DFT results

Calculations on TlGd2SrN (P4/mmm, No. 123) with r2SCAN yield a mean atomic volume of 24.8 A^3/atom.
With PBE, we obtain for Cs2TeF6 (Fm-3m, No. 225) a mean atomic volume of 24.5 A^3/atom.
With r2SCAN+rVV10, we obtain for UNiBeTe (P21/m) a mean atomic volume of 19.3 A^3/atom.
With r2SCAN, we obtain for molybdenum diboride (P6_3/mmc, No. 194) a mean atomic volume of 9.1 A^3/atom. Experiment gives MoB2 (P6/mmm) a volume of 8.14 Å³/atom (diffraction).
With r2SCAN, we obtain for YPt2GaGe (Cmme) (no spin) a mean atomic volume of 18.3 A^3/atom.
Calculations on Cs2SeBr6 (Fm-3m) with r2SCAN+rVV10 yield a mean atomic volume of 33.8 A^3/atom.
With PBE, we obtain for CaAlH5 (C2/c) a mean atomic volume of 11.9 A^3/atom. As measured, CaAlH5 (P21/c) has a volume of 10.15 Å³/atom (diffraction).
With PBEsol, we obtain for AlTi6GeH2 (Fm-3m, No. 225) a mean atomic volume of 12.9 A^3/atom.